First-principles data

SiGeO4 [Cmmm, #65] (biaxially strained by -1.5% in the (001) plane) was studied in HSE06@PBE, where its calculated energy gap equals 5.28 eV.
Within r2SCAN, HfZr2TiO8 [C222, #21] is found to have a calculated energy gap of 3.43 eV.
Within LDA, AgCrO2 [C2/m] (-1.5% biaxial strain in the (010) plane) is found to have a calculated energy gap of 0.79 eV. When unstrained AgCrO2 (R-3m) is measured, the band gap is 1.68 eV.
α-Cs3Sb2Cl9 [P321, #150] (-2.25% (11-20) biaxial strain, out-of-plane dimension fixed) was studied in PBE0@PBE, where its calculated energy gap equals 3.67 eV. Measurements on unstrained Cs3Sb2Cl9 (P321) find an optical gap of 2.96 eV (powder, diffuse reflectance).
defect chalcopyrite CdGa2Se4 [I-4] (+4.5% biaxial strain in the (001) plane, other dimensions held) was studied in HSE06, where its calculated energy gap equals 2.07 eV. When unstrained CdGa2Se4 (I-4) is measured, the band gap is 2.43 eV.
Within HSE06, SrCaZr2O6 [P4/mmm, #123] is found to have a calculated energy gap of 4.91 eV.
Within HSE06@PBE, cubic perovskite LiTaO3 is found to have a calculated energy gap of 4.12 eV. Experimentally, LiTaO3 (R3c) has a band gap of 4.7 eV.
Within PBEsol, In2AlN3 [P-3m1, #164] (at a pressure of 8 GPa) is found to have a calculated energy gap of 1.22 eV.
Within LDA, PbSnS3 [R3m] is found to have a calculated energy gap of 0.00 eV. Experiment gives PbSnS3 (orthorhombic, Pnma) a band gap of 1.05 eV.
Within PBEsol, BaSrMnWO6 [F-43m, #216] (at a pressure of 4 GPa) is found to have a calculated energy gap of 0.00 eV.
Within LDA, La2NiSiS6 [P4/mmm, #123] (at a pressure of 15 GPa) is found to have a calculated energy gap of 0.00 eV.
Within vdW-DF-cx, AlB5N4P2 [P3m1, #156] is found to have a calculated energy gap of 0.51 eV.
Within rev-vdW-DF2, Ge2SeTe [P21/m, #11] is found to have a calculated energy gap of 0.21 eV.
Within r2SCAN, Al4PSbAs2 [I-4] (+1.6% biaxial strain in the (110) plane) is found to have a calculated energy gap of 1.29 eV.
In4Te2SeS [Cm] (-1.5% biaxial strain in the (100) plane) was studied in PBE, where its calculated energy gap equals 0.42 eV.
Within HSE06@PBE, CsPbCl3 [R3m, #160] (biaxially strained by +1% in the (0001) plane) is found to have a calculated energy gap of 2.46 eV.
CdSnGe2O7 [C2] (-1% uniaxial strain along [100]) was studied in r2SCAN, where its calculated energy gap equals 2.57 eV.
A sheet of MoO3 (-1.5% biaxial strain in its plane) was studied in PBE+SOC, where its calculated energy gap equals 1.31 eV.
CuPt-ordered InAlP2 [R3m, #160] was studied in r2SCAN, where its calculated energy gap equals 1.68 eV. In experiments on Al0.5In0.5P (alloy, F-43m), the smallest direct gap is 2.61 eV (film, 6e+17 carriers per cm³, p-type cladding layer in laser structure, photoreflectance).
PbSiCSn [R3m, #160] (at a pressure of 4.5 GPa) was studied in LAK, where its calculated energy gap equals 0.00 eV.
Within LDA, Ag2B3 [P63/mmc, #194] is found to have a calculated energy gap of 0.00 eV.
Within PBE, Sn3Ge4Si3 [R3m] (+5.4% shear strain between [1-100] and [0001]) is found to have a calculated energy gap of 0.00 eV.
Within r2SCAN0, In4P2AsSb [R3m] is found to have a calculated energy gap of 0.45 eV.
Within LDA (VWN), Mg3ZnO4 [Cmmm] is found to have a calculated energy gap of 3.37 eV.